First-principles data

| Formula | Space group | Case | Functional | Remark | Result | observed |
|---|---|---|---|---|---|---|
| monoclinic CsKAgSb | P2₁/m | (001)-plane biaxial strain: -3.6% | r²SCAN+D3(BJ)+SOC | - | V/N 36.1 Å3/atom | - |
| RbCaBr3 | Pm-3m | - | PET-MAD-S 1.6 (machine-learned potential) | without LO-TO splitting | top zone-centre optical mode 215 cm⁻¹ | - |
| orthorhombic S (sulfur) | Cmme | external pressure of 4 GPa | HSE06+D3 | - | calculated smallest valence-to-conduction band gap at the same k-point 1.288 eV | - |
| trigonal Sc₂ZrTiIn₂ | P3̄m1 | - | LDA (VWN) | - | magnetic moment per atom 0.34 μB/atom | - |
| beta-cristobalite SiO2 | I-42d | +2% uniaxial strain along [110], other dimensions held | optB88-vdW | - | energy relative to the unstrained structure 0.927 meV atom⁻¹; applied uniaxial stress (σ > 0 for tension) 1.082 GPa | - |
| orthorhombic Al₃InP₃As | Pmm2 | - | DFT-PBEsol | - | low-frequency dielectric constant 11.5 | - |
| Sr3SSe2 | Immm | - | DFT-PBEsol | - | V/N 28.6 Å3/atom | - |
| rhombohedral Ti₂PdAl₃ | R3̄m | - | DFT-r2SCAN | - | magnetic moment per atom 0.39 μB/atom | - |
| triclinic Y₂W₂S₉ | P1̄ | - | DFT-PBEsol | - | calculated E_g 0.48 eV | - |
| open-framework Si (Si24) | Cmcm | -1% biaxial strain in the (010) plane | GFN1-xTB (tight binding) | without LO-TO splitting | top zone-centre optical mode 490 cm⁻¹ | unstrained Si (diamond cubic, Fd-3m): highest zone-centre phonon = 520 cm⁻¹ (single crystal, micro-Raman) |
| wurtzite-stannite Cu₂CdSiSe₄ | - | strained +6.75% in shear between [100] and [001] | PET-OMat-S (machine-learned potential) | - | min. optical phonon freq. at Γ (imag. as negative) 29.48 cm⁻¹ | - |
| rhombohedral PdPtBr₆ | R3̄ | - | DFT-HSE06 | doubtful: a missing or small moment may come from starting with too little spin, or none | density of states within about 0.2 eV of the Fermi energy 0.613 states/eV per atom | - |
| cubic ScInF₆ | Fm3̄m | - | DFT-PBEsol | - | V/N 17.0 Å3/atom | - |
| rhombohedral KNaO₆At₂ | R3 | - | DFT-r2SCAN | - | V/N 16.1 Å3/atom | - |
| orthorhombic CuGaSeS | I2₁2₁2₁ | - | DFT-PBEsol | - | ΔH_f -0.53 eV/atom | - |
| cubic Ba₂AlAsO₆ | Fm3̄m | - | DFT-r2SCAN | - | electron effective mass m* 0.22 mₑ | - |
| hexagonal Ca₃N₂ (calcium nitride) | P6₃/mmc | - | r²SCAN50 | - | calculated E_g 4.01 eV | Ca3N2 (α, anti-bixbyite, Ia-3): band gap = 1.55 eV |
| trigonal BaZnO₂ (barium zincate) | P3₁21 | - | DFT-r2SCAN | - | min. optical phonon freq. at Γ (imag. as negative) 75.96 cm⁻¹ | - |
| rhombohedral YTi₂ | R3̄m | - | DFT-HSE06 | - | density of states within about 0.2 eV of the Fermi energy 0.866 states/eV per atom; mean Fermi velocity ⟨v_F⟩ 2.809 10⁵ m/s | - |
| orthorhombic SnGeSi₄ | Imm2 | external pressure of 2 GPa | DFT-r2SCAN | - | min. optical phonon freq. at Γ (imag. as negative) 79.57 cm⁻¹; average κ_L at 300 K 56.51 W/(m K); isotropic average of the lattice thermal conductivity tensor at 300 K in the absence of isotopic disorder 64.73 W/(m K) | - |
| tetragonal KAlS₂ | I4̄m2 | - | rMGGAC | - | calculated smallest valence-to-conduction band gap at the same k-point 3.786 eV | - |
| LiNb3O8 | Cm | at 4 GPa | DFT-r2SCAN | - | V/N 12.9 Å3/atom | LiNb3O8 (P21/c) at ambient pressure: volume = 11.40 Å³/atom (diffraction) |
| orthorhombic Rb₃Br₂Cl | Cmcm | - | DFT-PBEsol | - | harmonic mean of the directional hole effective masses 1.600 mₑ; modulus of rigidity (Hill average) 6.76 GPa; Young's modulus (Voigt–Reuss–Hill average) 17.52 GPa; Hill-averaged Poisson ratio 0.296; longitudinal acoustic velocity (polycrystalline average) 2.674 km/s | - |
| tetragonal ZrRuN | P4/nmm | - | optB88-vdW | - | ΔH_f -1.17 eV/atom | - |
| tetragonal YAu₂Si₂ | I4/mmm | strained +4.5% in shear between [110] and [001] | DFT-HSE06 | - | calculated E_g 0.00 eV | - |
| trigonal CaMg₅As₄ | P3̄m1 | - | DFT (LDA) | - | electron effective mass m* 0.36 mₑ | - |
| AgAuSn8 | C222 | -1% biaxial strain in the (100) plane | PET-OMat-S (machine-learned potential) | - | energy relative to the unstrained structure 0.927 meV atom⁻¹; mean biaxial stress (tension positive) -0.573 GPa | - |
| YHfZn2 | P4/mmm | - | DFT-PBEsol | - | bulk resistivity at room temperature 54.1 μΩ·cm | - |
| NaCuS | P63/mmc | - | PET-OMat-S (machine-learned potential) | - | V/N 18.3 Å3/atom | - |
| YHBr2 | P63/mmc | -1.2% biaxial strain in the (0001) plane | r²SCAN+D3(BJ) | without LO-TO splitting | top zone-centre optical mode 1179 cm⁻¹ | - |
| tetragonal Ag₃CuAl₄ | P4/mmm | - | r²SCAN+SOC | - | density of states within about 0.2 eV of the Fermi energy 0.333 states/eV per atom | - |
| hexagonal LaZr₃ | P6̄m2 | - | LDA (VWN) | - | density of states within about 0.2 eV of the Fermi energy 1.188 states/eV per atom; mean Fermi velocity ⟨v_F⟩ 2.619 10⁵ m/s | - |